Computed values

crystal, space group, system, theory, mean atomic volume [Å^3/atom], observed
Pb3SnSe4, #221, -, r2SCAN, 29.0, -
GaAlAs2, P3m1, +1.5% biaxial strain in the (0001) plane, GFN1-xTB (tight binding), 23.3, -
Al3YLa2O9, #65, under biaxial strain of +0.8% in the (001) plane, MACE-MPA-0 (machine-learned potential), 10.9, -
AlInO2, #166, -, PBEsol, 11.6, -
Zr3N2, R-3c, -1.5% biaxial strain in the (10-10) plane, SevenNet-l3i5 (machine-learned potential), 14.5, -
Zr3Si3N8, #6, -, PBEsol, 13.6, -
Sn2Au2Ag3Pd, #6, -, PET-OMat-S (machine-learned potential), 18.9, -
SnGeSi14, #111, -, PBEsol, 21.0, -
AuNaCs2Cl6, #139, under biaxial strain of -1.2% in the (110) plane, PBE+D3(BJ), 30.1, -
BaTeF6, #43, -, PBEsol, 15.8, volume = 16.11 Å³/atom (diffraction)
Nb2Li16N8O, #148, -, PBE, 9.7, -
wurtzite ZnS, -, under biaxial strain of -1.2% in the (11-20) plane, revPBE, 20.4, unstrained ZnS (P63mc): volume = 19.81 Å³/atom (diffraction)
Zn2SrSb2, #164, P = 4 GPa, PET-MAD-S 1.6 (machine-learned potential), 25.2, Zn2SrSb2 (P-3m1) at ambient pressure: volume = 27.06 Å³/atom (diffraction)
SnCdSSe, R3m, -, LDA, 22.6, -
PtZr3, #194, -, PBE, 20.6, -
AlIn2SbAs2, #156, -, PBEsol, 28.4, -